Calculated properties

- FeRu2Sc3 (Cmmm): HISS electronic density of states near the Fermi level (within about 0.4 eV) 0.342 states/eV per atom, spin polarisation near the Fermi level -5.00 %, largest on-site spin moment 3.034 μ_B
- W3V (Immm): r2SCAN unit cell dimension a 3.130 Å, cell length b 4.425 Å, c lattice constant 8.820 Å, volumetric mass density 16.38 g/cm³, nearest-neighbor distance averaged over all atoms 2.700 Å, mean interatomic distance between vanadium and its 8 nearest neighbouring atoms 2.703 Å
- NiCuRh4W2 (P4/mmm), 1:1 superlattice: TASK electronic density of states near the Fermi level (within about 0.4 eV) 0.610 states/eV per atom
- PtIrCe2Si2 (Imm2), 1:1 superlattice: PET-OMat-S (machine-learned potential) enthalpy of formation -1.02 eV per atom
- HgCN2 (R-3m): PBEsol (remark: doubtful) static dielectric constant ε_0 20.0
- TiHfZr2Si4 (Pm), 1:1 superlattice: WC electronic density of states near the Fermi level (within about 0.4 eV) 0.347 states/eV per atom
- AuCsSe (Cmcm): PET-OMAD-S (machine-learned potential) average volume per atom 35.1 Å3/atom; vs experimental value: volume 35.34 Å³/atom (diffraction)
- Lu2La2SiGeO (I4mm), 1:1 superlattice: HSE06 average volume per atom 23.4 Å3/atom
- tetragonal barium tungstate: DD-r2SCANH theoretical E_gap 7.77 eV
- NbTaB3 (Amm2), 1:1 superlattice: r2SCAN average volume per atom 10.0 Å3/atom
- Ni2Co2Nb3Ta (I4mm), 1:1 superlattice: r2SCAN+rVV10 average volume per atom 14.1 Å3/atom
- Co2AsTe2, isolated sheet: r2SCAN+D3(BJ) enthalpy of formation -0.12 eV per atom
- GaAlBeTe4 (P1), 2:2 superlattice: PET-OMat-S+D3(BJ) (machine-learned potential) bulk elastic modulus 40 GPa
- Cd2K2TlRbO4 (P4mm), 2:2 superlattice: vdW-DF-cx (remark: doubtful: it includes the strain energy of another functional's geometry) enthalpy of formation -1.10 eV per atom
- NiCoPt4 (P4/mmm), 1:1 superlattice: WC electronic density of states near the Fermi level (within about 0.4 eV) 1.253 states/eV per atom, spin polarisation near the Fermi level -33.62 %, largest on-site spin moment 1.983 μ_B
- CoFeNbMg (P4/nmm), 1:1 superlattice: PBEsol enthalpy of formation -0.04 eV per atom